First-principles data

Task: estimate the PBE0 result for Ag2GeS4Zn [Pmn2_1].
Answer: calculated widest band gap in the vicinity of the Fermi level 2.576 eV and calculated occupied-unoccupied gap 2.576 eV
Experiment gives Ag2GeS4Zn (tetragonal, I-42m) a band gap of 2.5 eV.

Task: estimate the HISS result for a (100)-oriented K$_2$CdGeO$_4$ surface [#82] (d$_{slab}$ = 8.8 Å).
Answer: ionization potential 7.27 eV

Q: What does DD-r2SCANH give for BeCd$_4$Te$_5$ [#82]?
A: The calculated widest band gap in the vicinity of the Fermi level is 2.277 eV and the calculated occupied-unoccupied gap is 2.277 eV.

Task: estimate the r2SCAN+rVV10 result for $\mathrm{Vac_{O}}$[0] in CsPdO$_6$I [#149] (27-site supercell, all Δμ = 0 relative to the elemental phases) (remark: doubtful: it includes the strain energy of another functional's geometry).
Answer: defect formation enthalpy ΔH$_f$ 2.15 eV

Task: estimate the PBEsol+D3 result for the (11-20) surface of MgCd2S2Te [P3m1] (10.6 Å film) (remark: doubtful: it includes the strain energy of another functional's geometry).
Answer: γ$_{surf}$ 0.53 J m-2

Task: estimate the DFT-r2SCAN result for ScGa$_{11}$Ge$_6$O$_{30}$ [#1].
Answer: electron effective mass m* 0.30 m₀

Task: estimate the DFT-r2SCAN result for MnFeS$_3$ [#11].
Answer: density of states N(E) averaged over approximately E$_F$ ± 0.2 eV 0.268 states/eV per atom, near-E$_F$ spin polarization 29.08 % and maximum atom-resolved spin moment 3.451 μ_B

Q: What does rev-vdW-DF2 give for ordered GaTe$_{0.5}$S$_{0.5}$ [#8]?
A: The compression modulus is 28 GPa.

Task: estimate the DFT-HSE06 result for a (10-10)-oriented Ca$_3$ZnAl$_3$Sn$_2$ surface [#189] (d$_{slab}$ = 18.8 Å).
Answer: calculated band gap E$_g$ 0.00 eV

Task: estimate the DFT-HSE06 result for a (100)-cut slab of Ba$_3$Al$_2$GeSi (around 11 Å in thickness, indices relative to the ordered structure's axes, outermost Al exchanged for Cd).
Answer: workfunction 2.98 eV

Task: estimate the DFT-HSE06 result for the (11-20) surface of SrAl2As2 [P63/mmc] (8.0 Å film).
Answer: ionization potential 3.77 eV

Task: estimate the DFT-HSE06 result for a (11-20)-oriented TiTa$_2$Ru$_4$Al surface [#166] (d$_{slab}$ = 10.9 Å).
Answer: calculated band gap E$_g$ 0.00 eV

Task: estimate the DFT (LDA) result for $\mathrm{As_{Cu}}$ in CuC$_2$N$_3$ [#63] (1 out of 6) (remark: doubtful: the moment doesn't fit the electron count, so bands are partly filled on this k-mesh).
Answer: total spin magnetic moment of the cell 1.131 μ_B and maximum atom-resolved spin moment 0.290 μ_B

Task: estimate the DFT-HSE06 result for $\mathrm{Vac_{As}}$[0] (site 2 of 3) in In$_5$GaP$_3$As$_3$ [#8] (calculated in a cell of 36 atoms) (remark: doubtful).
Answer: total spin magnetic moment of the cell 0.250 μ_B and maximum atom-resolved spin moment 0.028 μ_B

Task: estimate the DFT-HSE06 result for $\mathrm{Ga_{Al}}$ in CaAl$_2$B$_2$O$_7$ [#155] (1 out of 8).
Answer: calculated widest band gap in the vicinity of the Fermi level 6.411 eV and calculated occupied-unoccupied gap 6.411 eV

Q: What does DFT-r2SCAN give for the (100) surface of Ti2Ag3 [P4/nmm] (5.0 Å film) (remark: doubtful)?
A: The magnetic moment per atom is 0.45 μB/atom.

Q: What does DFT-PBEsol give for Ni substituting for Co in La3Co2Sn7 [P2/m] (1 in 4)?
A: The substitutional energy is -0.41 eV.

Q: What does r2SCAN+rVV10 give for CsRb$_2$Cr$_3$Se$_6$ [#8]?
A: The maximum atom-resolved spin moment is 3.119 μ_B and the enthalpy of mixing ΔH$_{mix}$ from the R3m end members RbCrSe$_2$ and CsCrSe$_2$ is 4.439 meV/atom.

Q: What does AM05 give for $\mathrm{Lu_{Mn}}$ in MnFe$_2$Si [#225] (1 out of 8)?
A: The density of states N(E) averaged over approximately E$_F$ ± 0.4 eV is 0.769 states/eV per atom, the near-E$_F$ spin polarization is 71.04 %, the total spin magnetic moment of the cell is 19.99 μ_B and the maximum atom-resolved spin moment is 2.567 μ_B.

Task: estimate the MACE-MPA-0 (machine-learned potential) result for $\mathrm{Re_{Ag}}$ in L1₂-ordered Pt$_3$Ag (1 out of 8).
Answer: substitutional energy -1.52 eV

Task: estimate the DFT-HSE06 result for a (001)-oriented Pt$_2$Pd$_8$Sn surface [#12] (d$_{slab}$ = 11.9 Å).
Answer: workfunction 5.03 eV

Q: What does DFT (LDA) give for a (110)-oriented AgZn$_2$Ga surface [#123] (d$_{slab}$ = 9.6 Å)?
A: The calculated band gap E$_g$ is 0.00 eV.

Task: estimate the DFT-PBEsol result for $\mathrm{Vac_{Pd}}$[0] (next to 1 Au, 8 Pd and 3 Pt) in PtPd$_6$Au$_2$ [#12] (36-site supercell, all Δμ = 0 relative to the elemental phases).
Answer: defect formation enthalpy ΔH$_f$ 1.41 eV

Task: estimate the Stillinger-Weber (force field) result for ordered Cd$_{0.5}$Hg$_{0.5}$S [#43].
Answer: V/N 25.0 A^3/atom

Task: estimate the r2SCAN+rVV10 result for $\mathrm{Pb_{Al}}$ in ZnCrAlS$_4$ [#74] (1 out of 4) (remark: doubtful: the moment doesn't fit the electron count, so bands are partly filled on this k-mesh).
Answer: total spin magnetic moment of the cell 11.11 μ_B and maximum atom-resolved spin moment 2.809 μ_B

Task: estimate the r2SCAN+D3(BJ) result for TaPdTe$_5$ [#63].
Answer: lattice parameter a 3.717 Å, b lattice parameter 13.47 Å, unit-cell parameter c 15.57 Å, theoretical density 7.885 g/cc, average nearest-neighbour interatomic distance 2.727 Å and avg. interlayer spacing 6.734 Å
In experiments on it, a = 3.693, b = 13.274, c = 15.602 Å (layered orthorhombic, single crystal, 296.02 K, single-crystal X-ray diffraction, on the paper's own axes).

Q: What does DFT-PBEsol give for Mg$_3$Y$_3$Cu$_2$Ga [#189] (remark: doubtful)?
A: The density of states N(E) averaged over approximately E$_F$ ± 0.2 eV is 0.676 states/eV per atom.

Task: estimate the MS-B86bl result for Mg substituting for Ti (13-fold site) in ZrTi3Ru2 [P4/mmm] (1 in 12) (remark: doubtful: it includes the strain energy of another functional's geometry).
Answer: substitutional energy 0.88 eV

Task: estimate the r2SCAN+D3(BJ)-ATM result for SbAsTe$_3$ [#62].
Answer: electron effective mass m* 0.16 m₀

Q: What does DFT-PBEsol give for a (10-10)-oriented Pb$_3$CdS$_2$Se$_2$ surface [#166] (d$_{slab}$ = 3.6 Å) (remark: doubtful: the gap is so narrow that the bands may be crossed or inverted)?
A: The calculated direct gap E$_g$,dir is 0.019 eV.

Q: What does MS0 give for $\mathrm{Nb_{V}}$ in WTiV$_2$O$_8$ [#65] (1 out of 4)?
A: The density of states N(E) averaged over approximately E$_F$ ± 0.4 eV is 0.242 states/eV per atom, the near-E$_F$ spin polarization is 42.00 %, the total spin magnetic moment of the cell is 7.816 μ_B and the maximum atom-resolved spin moment is 2.030 μ_B.

Task: estimate the HSE06+D3 result for OsHBr$_2$Cl$_4$ [#12].
Answer: theoretical density 3.781 g/cc, average nearest-neighbour interatomic distance 2.055 Å, lattice parameter a 6.688 Å, b lattice parameter 11.03 Å, unit-cell parameter c 6.416 Å and cell angle beta (conventional cell) 113.9 deg